{"compound": "orthorhombic Al3As2Sb", "space_group": "Imm2", "method": "GW (G0W0@PBE)", "calculated energy band gap [eV]": 1.7}
{"compound": "HfSnSe4", "space_group": "P-3m1", "method": "GW (G0W0@PBE)", "calculated energy band gap [eV]": 0.9}
{"compound": "Ti3Nb3SnSb", "space_group": "R3", "method": "GGA-PBE", "calculated energy band gap [eV]": 0.0}
{"compound": "CdZnTe2", "space_group": "R-3m", "method": "DFT-LDA", "calculated energy band gap [eV]": 0.0}
{"compound": "LiCaAlF6 (LiCAF)", "system": "-1% biaxial strain in the (0001) plane", "method": "GGA-PBE", "calculated energy band gap [eV]": 7.7, "lab value": "unstrained LiCaAlF6 (P-31c): band gap = 12.65 eV (single crystal, synchrotron VUV reflection and luminescence excitation spectra)"}
{"compound": "rhombohedral CdZnS2", "space_group": "R3m", "method": "HSE06 hybrid DFT", "calculated energy band gap [eV]": 2.4}
{"compound": "orthorhombic InI", "space_group": "Cmcm", "system": "at 3 GPa", "method": "r2SCAN meta-GGA", "calculated energy band gap [eV]": 0.8}
{"compound": "HfH2", "space_group": "Fm-3m", "system": "on the lattice of TiH2", "method": "GGA-PBE", "calculated energy band gap [eV]": 0.0}
{"compound": "TiSnS2Se2", "space_group": "P3m1", "system": "-2% biaxial strain in the (0001) plane", "method": "rSCAN", "remark": "doubtful: so small a gap may close between the k-points", "calculated energy band gap [eV]": 0.0}
{"compound": "cubic Lu2ZnS4", "space_group": "Fd-3m", "method": "HSE06@PBE", "calculated energy band gap [eV]": 1.7, "lab value": "Lu2ZnS4 (olivine type, Pnma): band gap = 3.7 eV"}
{"compound": "monoclinic SnGe3Se4", "space_group": "Pm", "system": "+1.5% uniaxial strain along [010]", "method": "rev-vdW-DF2", "calculated energy band gap [eV]": 0.6}
{"compound": "monoclinic TiMoN2O2", "space_group": "C2/m", "system": "+1% biaxial strain in the (010) plane", "method": "HSE06 hybrid DFT", "calculated energy band gap [eV]": 2.6}
{"compound": "hexagonal MoSeTe", "space_group": "P-6m2", "system": "+1.5% biaxial strain in the (0001) plane, other dimensions held", "method": "DFT-LDA", "calculated energy band gap [eV]": 0.4}
{"compound": "alpha-quartz SiO2", "space_group": "P3_221", "system": "at 1.5 GPa", "method": "PBE0+D4", "calculated energy band gap [eV]": 8.5, "lab value": "SiO2 (α-quartz, P3121) at ambient pressure: band gap = 8.9 eV"}
{"compound": "In2GaAlO6", "space_group": "P-6m2", "method": "GW (G0W0@PBE)", "calculated energy band gap [eV]": 3.1}
{"compound": "monoclinic YAl3N4", "space_group": "Cm", "system": "on the lattice of InAl3N4", "method": "GGA-PBEsol", "calculated energy band gap [eV]": 2.7}